Simulation summary

MgPtAgGa (F-43m), (110) surface, 8.9 Å film | HISS | calculated band-gap energy: 0.00 eV
monoclinic Pt3Se4Te2 (Cm), freestanding sheet, layer count 2 | HSE06+D3(BJ) | calculated band-gap energy: 0.49 eV
Ca-Zn-In compound CaZnIn4, film, in (110) orientation,, film thickness ~13 Å, plane indexed on the ordered lattice, Sr replacing the outermost Ca atoms | HISS | calculated band-gap energy: 0.00 eV
NiGeO3 (R-3) | HSE03 | calculated band-gap energy: 4.48 eV
Cd2SPo (I-42d) | optB88-vdW | calculated band-gap energy: 0.00 eV
Eu (P63/mmc), (11-20) surface, 11.4 Å film | hybrid DFT (HSE06) | calculated band-gap energy: 0.00 eV; vs measured: bulk Eu (phase not stated): band gap 0 eV (metallic, no gap)
orthorhombic V-Mo compound VMo2 (Cmcm), (010)-oriented surface, film 6.5 angstroms in thickness | hybrid DFT (HSE06) | calculated band-gap energy: 0.00 eV
LiAg3ZrSe4 (P-43m) | DFT (r2SCAN) | calculated band-gap energy: 1.68 eV
V-Pd compound VPd, film, in (001) orientation,, ~12 Å thick | DFT (r2SCAN) | calculated band-gap energy: 0.00 eV
tetragonal Sc-Ru-Au compound Sc3Ru2Au (P4/mmm) | r2SCAN+SOC | calculated band-gap energy: 0.00 eV
tetragonal Fe-Al compound Fe2Al3 (I4/mmm) | WC | calculated band-gap energy: 0.00 eV
orthorhombic PdNiGeSi (Pmc2_1), (010)-oriented surface, film 17.8 angstroms in thickness | DFT-PBEsol | calculated band-gap energy: 0.00 eV
monoclinic Mn2SiGe (P2_1) | DFT (r2SCAN) | calculated band-gap energy: 0.00 eV
hexagonal Gd2O2S, (11-20)-oriented surface, film 5.7 angstroms in thickness | DFT (r2SCAN) | calculated band-gap energy: 2.22 eV; vs measured: bulk Gd2O2S (P-3m1): optical gap 4.6 eV (roughly, at an unstated temperature)
La-Pt-Cu compound La3Pt2Cu4, film, in (001) orientation,, t_film ≈ 8 Å, surface ∥ parent {10-11}_hex, Au replacing the outermost Cu | DFT-PBEsol | calculated band-gap energy: 0.00 eV
Sn6SSe5 (C2/m), (010) surface, 6.3 Å film | hybrid DFT (HSE06) | calculated band-gap energy: 0.00 eV
Pd2In3, (100) film, about 11 Å thick, with Mg for the outermost In | hybrid DFT (HSE06) | calculated band-gap energy: 0.00 eV
PdNiCu2 (R-3m), (10-10) surface, 6.7 Å film | HISS | calculated band-gap energy: 0.00 eV
MnAu3, (100) film, about 8 Å thick, with Ag for the outermost Au | DFT (r2SCAN) | calculated band-gap energy: 0.00 eV
orthorhombic cesium vanadium selenide CsVSe3 (C222_1), (110)-oriented surface, film 19.4 angstroms in thickness | hybrid DFT (HSE06) | calculated band-gap energy: 0.00 eV
orthorhombic W-Rh-Pt compound WRhPt (Imm2) | DFT-PBEsol | calculated band-gap energy: 0.00 eV
orthorhombic gallium aluminum sulfide GaAlS3 (Cmc2_1), freestanding sheet, thickness 1 layer | rVV10 | calculated band-gap energy: 2.82 eV
monoclinic Zr-Zn-In compound Zr4ZnIn (C2/m), (110)-oriented surface, film 14.5 angstroms in thickness | hybrid DFT (HSE06) | calculated band-gap energy: 0.00 eV
monoclinic Ga4Se3S (C2/m), freestanding sheet, thickness 1 layer | HISS+SOC | calculated band-gap energy: 3.29 eV
tetragonal Ta-Pd-Al compound TaPd5Al4 (P4/mmm), (110)-oriented surface, film 8.4 angstroms in thickness | DFT-PBEsol | calculated band-gap energy: 0.00 eV
scandium germanide ScGe, film, in (001) orientation,, about 10 Å thick, with lutetium in place of the outermost scandium | hybrid DFT (HSE06) | calculated band-gap energy: 0.00 eV
Rh4CoGa5 (P4/mmm), (110) surface, 6.3 Å film | hybrid DFT (HSE06) | calculated band-gap energy: 0.00 eV
trigonal tin mercury sulfide SnHgS2 (P-3m1), (11-20)-oriented surface, film 3.6 angstroms in thickness | hybrid DFT (HSE06) | calculated band-gap energy: 2.50 eV
monoclinic zirconium fluoride ZrF4 (P2_1/c), (001)-oriented surface, film 7.7 angstroms in thickness | hybrid DFT (HSE06) | calculated band-gap energy: 7.16 eV
tetragonal Ta-Co-Ni compound TaCo2Ni (I-4m2), (100)-oriented surface, film 7.2 angstroms in thickness | hybrid DFT (HSE06) | calculated band-gap energy: 0.00 eV
orthorhombic lithium zinc chloride LiZnCl3 (Cmc2_1) | HSE03 | calculated band-gap energy: 5.64 eV
hexagonal Sr-Zn compound SrZn2 (P6_3/mmc) | HSEsol | calculated band-gap energy: 0.00 eV